Computed values

DFT (LDA) run on Sr4ZnIn3 (space group P4/mmm), (110) surface, 5.6 Å film finished: work function = 2.01 eV
DFT-r2SCAN run on Sr2MgBi2 (space group Cmc2_1) finished: calculated band gap Eg = 1.02 eV
SevenNet-l3i5 (machine-learned potential) run on NbFe8Al3 (space group P3m1), neutral niobium-on-aluminum antisite (NbAl) (next to 3 Al, 12 Fe and 1 Nb), 36-atom supercell, referenced to the pure elements finished: formation energy = 0.01 eV
DFT-r2SCAN run on Sn2Ge2Si3 (space group Cm), Ga substituting for Si (site 4 of 6), 1 in 18 finished: cell length a = 7.147 Å, lattice parameter b = 4.125 Å, c = 23.75 Å, average nearest-neighbor distance at the 4-coordinate dopant site = 2.483 Å, volume change per atom = 0.148 %
DFT-HSE06 run on Bi2Sn3As6 (space group Cm), In substituting for Sn (site 1 of 3), 1 in 9 finished: substitutional energy = -0.24 eV
PET-OMat-S (machine-learned potential) run on Cu3Al2Te6 (space group R3) finished: bulk modulus B0 = 32 GPa
DFT-HSE06 run on NbAu2 (space group P6/mmm), substitutional antimony on the gold site (SbAu), sublattice concentration 1/18 (remark: doubtful) finished: substitutional energy = 1.43 eV
r2SCAN+SOC run on Li2UTe3 (space group C2/m), (010) surface, 6.4 Å film finished: IP = 4.49 eV
optB88-vdW run on Sc4PdZnAl2 (space group R-3m), neutral scandium-on-zinc antisite (ScZn), 32-atom supercell, referenced to the pure elements (remark: doubtful: it includes the strain energy of another functional's geometry) finished: formation energy = 1.10 eV
DFT-r2SCAN run on MnRh6SiAs3 (space group P-6m2), neutral Rh vacancy (4-fold site), 33-atom cell finished: electronic density of states near the Fermi level (within about 0.4 eV) = 0.444 states/eV per atom, DOS spin polarization near EF = -5.64 %, net spin magnetisation per cell = 13.61 μB, largest atomic spin magnetic moment = 4.495 μB
HISS run on (1 0 1)-oriented Sc3Pt2In surface (space group P4/mmm), 6.3 Å slab (remark: doubtful: it includes the strain energy of another functional's geometry) finished: surface energy σ = 1.56 J/m²
DFT-PBEsol run on PtNiAl2, (110)-oriented film, approximately 8 Å thick, with Fe on the outermost Al sites finished: work function = 4.80 eV
EV93 run on Li4CuBr5 (space group R3m), substitutional selenium on the bromine site (SeBr) (site 3 of 5), sublattice concentration 1/15 finished: calculated maximum gap around the Fermi energy = 2.623 eV, calculated energy separation between the highest filled and lowest empty states = 0.000 eV
DFT (LDA) run on rocksalt ScAs finished: electronic density of states near the Fermi level (within about 0.2 eV) = 0.141 states/eV per atom
DFT-r2SCAN run on Ba3ZrRu2O9 (space group P6_3/mmc) finished: cell length a = 5.798 Å, c = 14.29 Å; vs expt.: a = 5.783, c = 14.251 Å (diffraction)
MGGAC run on (0 1 0)-oriented Sc2PtSn surface (space group P2_1/m), 6.6 Å slab finished: electronic density of states near the Fermi level (within about 0.2 eV) = 0.500 states/eV per atom